First-principles data

[OFR2] skutterudite As3Ir: E_form = -0.47 eV atom⁻¹
[BLYP] Cr5B3 (space group I4/mcm): unit-cell parameter a = 5.493 Å, unit cell dimension c = 10.057 Å [experiment: a = 5.37, c = 10.188 Å (diffraction)]
[r2SCAN0] CdEuGeS4 (space group Ama2): average volume per atom = 24.4 A^3/atom
[r2SCANh] Ti4Ni2O (space group Fd-3m): unit-cell parameter a = 11.266 Å [experiment: a = 11.3 Å (E9_3)]
[r2SCAN+rVV10] half-Heusler NiSnZr (space group F-43m): unit-cell parameter a = 6.094 Å [experiment: a = 6.121 Å (powder XRD)]
[r2SCAN0] Ag2VI3O11 (space group Pbca): E_form = -0.68 eV atom⁻¹
[BLYP] CdI2-type CoI2 (remark: it relaxed far from the starting structure): spin moment at the Co site = 2.36 μB
[PBEsol] InLi (space group Fd-3m): bulk elastic modulus = 38 GPa [experiment: bulk modulus = 39 GPa (NaTl type)]
[MS2] wolframite InO4Ta: calculated Eg (direct) = 4.07 eV
[HSEsol] Sr-åkermanite (Sr2MgSi2O7) (space group P-421m): unit-cell parameter a = 7.960 Å, unit cell dimension c = 5.119 Å [experiment: a = 8.011, c = 5.164 Å (295 K, powder XRD)]
[AM05] C14 ScMn2 (space group P63/mmc): E_form = -0.17 eV atom⁻¹
[PBEsol] GaS8V4 (space group F-43m): elastic stiffness constant C33 = 147 GPa, elastic stiffness constant C44 = 58.8 GPa, elastic stiffness constant C66 = 58.8 GPa
[RPBE] AlO3Sm (space group Pnma): static k value = 21.4 [experiment: static permittivity = 19]
[RPBE] PrPt (space group Pnma): E_form = -1.10 eV atom⁻¹ [experiment: PrPt (Cmcm): formation enthalpy = -206.9 kJ/mol (298 K, high temperature calorimetry)]
[BEEF-vdW] Re4Si7 (space group Cm): average volume per atom = 13.8 A^3/atom
[MACE-MPA-0 (a learned potential that was trained on PBE), at its own relaxed structure and not DFT's] Al4W (space group Cm): E_form = -0.16 eV atom⁻¹
[PBEsol] spessartine garnet Al2Mn3O12Si3 (remark: in its own antiferromagnetic order): net spin moment = 0.00 Bohr magnetons per atom
[vdW-DF2] alpha-IrLi2O3 (space group C2/m): bulk elastic modulus = 107 GPa [experiment: bulk modulus = 106 GPa (single crystal, synchrotron single-crystal XRD to 3.8 GPa)]
[HSE06] Rb2CO3 (space group P21/c): average volume per atom = 18.8 A^3/atom [experiment: volume = 17.97 Å³/atom (diffraction)]
[AM05] AgCs2F4 (space group Cmce): spin moment at the Ag site = 0.52 μB
[vdW-DF2] ClI (space group P2_1/c): E_form = -0.25 eV atom⁻¹ [experiment: formation enthalpy = -35 kJ/mol (monoclinic)]
[revPBE+D3] cubic Laves phase Al2La (space group Fd-3m): bulk elastic modulus = 74 GPa [experiment: bulk modulus = 69 GPa]
[optB88-vdW] fcc Ir (space group Fm-3m): longitudinal sound velocity = 5.34 km/s, shear-wave speed = 3.11 km/s, θD = 419 K [experiment: longitudinal speed of sound = 5.38 km/s (298 K), transverse speed of sound = 3.14 km/s (cubic, 0 K), Debye temperature = 420 K (low-temperature value)]
[r2SCAN+D3] zinc-blende BeTe: calculated Eg (direct) = 4.02 eV [experiment: smallest direct gap = 4.1 eV (zinc blende, 300 K, optical reflection)]